Calculations on ScAuGe (#186) with DFT (PBE) (remark: doubtful) yield an electronic density of states near the Fermi level (within about 0.2 eV) of 0.178 states/eV per atom.

With DFT (PBE), we obtain for PbSnS₂ (#25) an a of 4.182 Å, a b of 5.928 Å, a c of 4.262 Å, a density ρ of 6.130 g/cm³ and a mean distance to the closest neighbouring atom of 2.858 Å. In the lab, PbSnS2 (teallite, Pnma) shows a density of 6.36 g/cm³.

Calculations on Ta₂NbN₃ (#189) (+3% uniaxial strain along [0001]) with SevenNet-l3i5 (machine-learned potential) yield an E(ε) − E(0) of 15.57 meV/atom and a tension-positive uniaxial stress of 14.43 GPa.

With SCAN, we obtain for HfNb₄C₂N₃ (#160) an electronic density of states near the Fermi level (within about 0.2 eV) of 0.372 states/eV per atom.

Calculations on Li₂HfMoO₆ (#146) (+1.6% biaxial strain in the (0001) plane) with AM05 yield an E(ε) − E(0) of 4.736 meV/atom and an average in-plane normal stress (+ tensile, − compressive) of 4.483 GPa.

Calculations on monoclinic indium monoselenide with DFT-LDA (remark: without LO-TO splitting) yield an ω_max(Γ) of 218 cm^-1. Experiment gives InSe (gamma (layered), R3m) a highest zone-centre phonon of 227 cm⁻¹ (Raman).

Calculations on Sn5Ge3C4 (P3m1) with DFT (PBEsol) yield an average volume per atom of 19 Å³/atom.

With PBE+U, we obtain for Cs₅Mn₃O₆ (#122) an a of 9.028 Å and a c of 16.65 Å.

Calculations on PtVGeSi (Pm) (+3% biaxial strain in the (001) plane) with DFT-LDA yield an electronic density of states near the Fermi level (within about 0.2 eV) of 0.681 states/eV per atom.

Calculations on KLuS₂ (potassium lutetium sulfide) (#166) with DFT (PBEsol) yield a harmonic mean of the directional hole effective masses of 0.474 mₑ.

With WC, we obtain for K₂CoPdF₆ (#123) (on the lattice of K2CoNiF6) (remark: doubtful: a missing or small moment may come from starting with too little spin, or none) a net spin moment of 0.2 μB/atom.

Calculations on CuGaS₂ (copper gallium sulfide) (#40) with LAK (remark: doubtful: it includes the strain energy of another functional's geometry) yield a total energy with respect to the I4̄2d-ordered phase of 55.68 meV/atom.

Calculations on Mg₂GeO₂S₂ (#8) (+2.4% biaxial strain in the (001) plane) with DFT (PBEsol) yield an electron band mass of 0.27 mₑ.

Calculations on WReS₄ (#6) with DFT (PBEsol) (remark: doubtful: it includes the strain energy of another functional's geometry) yield a formation energy from the elements of -0.8 eV atom⁻¹.

Calculations on CdCl₂ (cadmium chloride) (#166) (+1.5% biaxial strain in the (0001) plane) with r2SCAN+D3(BJ) yield a calculated band gap of 4.0 eV. Measurements on unstrained CdCl2 (R-3m) find a band gap of 6.4 eV (single crystal, near-normal-incidence reflectance).

Calculations on CoNiGeSi (Pmm2) (-2.4% biaxial strain in the (010) plane) with PET-OMat-S (machine-learned potential) (remark: doubtful: it relaxed to a cell whose proportions differ from the given one's by over 8%) yield an average volume per atom of 12 Å³/atom.

With PBE+D3(BJ), we obtain for rock-salt LiBr (Fm-3m) an average volume per atom of 20 Å³/atom. When it is measured, the volume is 20.81 Å³/atom (diffraction).

With rev-vdW-DF2, we obtain for Na₃BN₂ (#14) (+0.8% biaxial strain in the (100) plane) a harmonic mean of the directional hole effective masses of 3.379 mₑ.

Calculations on MgNiZn (Imma) (-2.25% uniaxial strain along [100]) with DFT (PBEsol) yield an average volume per atom of 14 Å³/atom.

Calculations on MoP (molybdenum phosphide) (#187) (+2.25% shear strain between [1-100] and [11-20]) with DFT (PBE) (remark: without LO-TO splitting) yield an ω_max(Γ) of 400 cm^-1. When unstrained MoP (P-6m2) is measured, the highest zone-centre phonon is 409 cm⁻¹ (single crystal, Raman at room temperature).

Calculations on Hf₃Ti₂Ga₃ (#193) (+1.6% biaxial strain in the (0001) plane) with DFT (r2SCAN) (remark: doubtful) yield an electronic density of states near the Fermi level (within about 0.4 eV) of 0.684 states/eV per atom and a spin polarization ratio near the Fermi energy of -10.66 %.

With DFT (r2SCAN), we obtain for Mn6FePd (Pm-3) (remark: not the ground state; doubtful: the average over energy may be far from the value at the Fermi level itself, and can even change the other way) an electronic density of states near the Fermi level (within about 0.2 eV) of 0.909 states/eV per atom.

With DFT-LDA, we obtain for Ir₂NiCuAl₄ (#65) (+2.4% uniaxial strain along [010]) an average volume per atom of 13 Å³/atom.

Calculations on In₃AlB₂N₆ (#8) with LAK yield an average volume per atom of 12 Å³/atom.

Calculations on WRuIr₂O₈ (#65) with DFT-LDA (remark: doubtful: it includes the strain energy of another functional's geometry) yield a formation energy from the elements of -1.5 eV atom⁻¹.

Calculations on SrHgPBr (Pmm2) (+2% uniaxial strain along [010], other dimensions held) with DFT-LDA yield a calculated band gap of 0.3 eV.

Calculations on SiO₂ (silica) (#33) (+3% biaxial strain in the (001) plane) with non-SCC DFTB (tight binding) yield an average volume per atom of 15 Å³/atom. Measurements on unstrained SiO2 (P3221) find a volume of 12.56 Å³/atom (diffraction).

With PBEsol+D3, we obtain for LuInGa2O6 (R3) (-0.8% biaxial strain in the (0001) plane) an electron band mass of 0.26 mₑ.

Calculations on AlGaP₂ (#115) (-0.75% uniaxial strain along [110]) with DFT-LDA (remark: without LO-TO splitting) yield an ω_max(Γ) of 449 cm^-1.

With DFT (PBEsol), we obtain for cubic antiperovskite Ca₃SbN (+1% uniaxial strain along [110]) a calculated band gap of 0.3 eV.

Calculations on Pt₂CdCoO₄ (#10) with MACE-MPA-0 (machine-learned potential) (remark: without LO-TO splitting) yield an ω_max(Γ) of 542 cm^-1.

Calculations on Mn₆AuZnN₂ (#123) with SCAN (remark: doubtful: it includes the strain energy of another functional's geometry) yield a formation energy from the elements of -0.2 eV atom⁻¹.